First-principles data

AuK3Br2 (Immm) by HSE06 → atomic volume 38.1 Å³ per atom
Cu2AlGaBr8 (C2) by LDA → atomic volume 26.1 Å³ per atom
Ag4Cu (Immm) by MACE-MPA-0 (machine-learned potential) → atomic volume 16.9 Å³ per atom
HgAg2GeSeTe3 (Cm) by PBEsol → atomic volume 29.7 Å³ per atom
wolframite NbInO4 by TM → atomic volume 12.2 Å³ per atom [experimental value: volume 11.96 Å³/atom (diffraction)]
AgTaHf2 (Ama2) by PBEsol → atomic volume 18.9 Å³ per atom
TaNb3Au2 (Imma) by PBEsol → atomic volume 17.3 Å³ per atom
Al2FeTa6 (P-62m) by MS-B86bl → atomic volume 16.5 Å³ per atom
Ga2InSb3 (Cmc2_1) by LDA → atomic volume 29.7 Å³ per atom
L12 Ni3Ge by MACE-MPA-0 (machine-learned potential) → atomic volume 11.4 Å³ per atom
NiSrGeN (P4/nmm) by r2SCAN → atomic volume 16.3 Å³ per atom
Ba2Al3GaO8 (P3) by SevenNet-0+D3(BJ) (machine-learned potential) → atomic volume 15.4 Å³ per atom
RbAuS2 (Cmcm) by PBEsol → atomic volume 33.6 Å³ per atom
Co2Gd2BC3 (P1) by r2SCAN (remark: doubtful) → atomic volume 12.6 Å³ per atom
LaPdSiGe (Amm2) by r2SCAN → atomic volume 20.4 Å³ per atom
Y4Ni3PdAs4 (Pmm2) by PBEsol → atomic volume 18.2 Å³ per atom
AuAsTe (Pca2_1) by r2SCAN+D3(BJ) → atomic volume 25.7 Å³ per atom
SnGaBaSb3 (P2_1/m) by PET-OMat-S (machine-learned potential) → atomic volume 33.9 Å³ per atom
Ba3As2Bi (P-62m) by HSE06 → atomic volume 39.2 Å³ per atom
RuCaBN (P4/nmm) by PET-OMAD-S (machine-learned potential) → atomic volume 12.7 Å³ per atom
GaAu (P6_3/mmc) by r2SCAN → atomic volume 18.7 Å³ per atom [experimental value: GaAu (Pnma): volume 17.14 Å³/atom (diffraction)]
YbGd2In3 (P-3m1) by r2SCAN → atomic volume 27.0 Å³ per atom
GaAgSe2 (C2/m) by SG4 → atomic volume 19.4 Å³ per atom [experimental value: GaAgSe2 (I-42d): volume 24.26 Å³/atom (diffraction)]
Ru5Sc6 (Immm) by r2SCAN+SOC → atomic volume 17.7 Å³ per atom